First-principles data

| Crystal | Symmetry | Case | Functional | Remark | Result | measured |
|---|---|---|---|---|---|---|
| quartz-type germanium dioxide | - | vanadium dopant on a Ge site, 1-in-9 replacement | vdW-DF-cx | doubtful | theoretical largest energy gap near the Fermi level 3.394 eV | undoped GeO2 (hexagonal, quartz type, P3121): band gap 6.6 eV |
| thallium bromide | Cmcm | neutral Br vacancy defect, 24-atom host supercell | DD-RSH-CAM | - | theoretical largest energy gap near the Fermi level 1.909 eV; theoretical E_LUMO − E_HOMO 0.500 eV; total magnetization of the cell 0.989 μ_B; maximum local spin moment 0.099 μ_B | undoped TlBr (CsCl type, Pm-3m): band gap 2.68 eV |
| MgCaLi2Cl6 | R3 | - | M08-SO | - | theoretical largest energy gap near the Fermi level 9.071 eV; theoretical E_LUMO − E_HOMO 9.071 eV | - |
| ordered Ga0.125Al0.875P | P-42m | neutral P vacancy defect (next to 3 Al and 1 Ga), 64-atom host supercell | DFT (LDA) | doubtful: the moment doesn't fit the electron count, so bands are partly filled on this k-mesh | theoretical largest energy gap near the Fermi level 1.193 eV; theoretical E_LUMO − E_HOMO 0.000 eV | - |
| In2Ga4AlAs7 | R3m | neutral In-on-Al antisite, 56-atom cell | GW (G0W0@r2SCAN) | - | theoretical largest energy gap near the Fermi level 0.909 eV; theoretical E_LUMO − E_HOMO 0.909 eV | - |
| double perovskite PtCoLa2O6 | - | Bi dopant on a Co site, 1-in-4 replacement | HISS | doubtful: the run may have ended in a false, metastable or unconverged electronic or spin state | theoretical largest energy gap near the Fermi level 1.883 eV; theoretical E_LUMO − E_HOMO 0.000 eV | - |
| SnHgBaS4 | Ama2 | Nb dopant on a Sn site, 1-in-4 replacement | WC | doubtful: the moment doesn't fit the electron count, so bands are partly filled on this k-mesh | theoretical largest energy gap near the Fermi level 1.092 eV; theoretical E_LUMO − E_HOMO 0.000 eV | undoped SnHgBaS4 (Ama2): band gap 2.77 eV (powder) |
| MgC2 | P42/mnm | Pb substituting for Mg, 1 in 16 | DFT-HSE06 | - | theoretical largest energy gap near the Fermi level 2.208 eV; theoretical E_LUMO − E_HOMO 2.208 eV | - |
| MgZn3Si2O8 | Imm2 | - | DD-r2SCANH | - | theoretical largest energy gap near the Fermi level 5.833 eV; theoretical E_LUMO − E_HOMO 5.833 eV | - |
| Zn5CdS4Se2 | Pm | - | DFT-HSE06 | - | theoretical largest energy gap near the Fermi level 2.637 eV; theoretical E_LUMO − E_HOMO 2.637 eV | - |
| Ruddlesden–Popper Ti2Sr3O7 | I4/mmm | Sn dopant on a Ti site, 1-in-8 replacement | DD-r2SCANH | - | theoretical largest energy gap near the Fermi level 4.107 eV; theoretical E_LUMO − E_HOMO 4.107 eV | undoped Ti2Sr3O7 (I4/mmm): band gap 3.44 eV (powder, 295 K, diffuse reflectance) |
| GaNaK2I4 | P2/m | Se dopant on an I site (next to 2 Ga, 3 K and 1 Na), Se doping level: 6.25% | DFT-PBEsol | doubtful: the cell's symmetry or starting geometry may have kept it from a lower structure | theoretical largest energy gap near the Fermi level 2.201 eV; theoretical E_LUMO − E_HOMO 0.149 eV | - |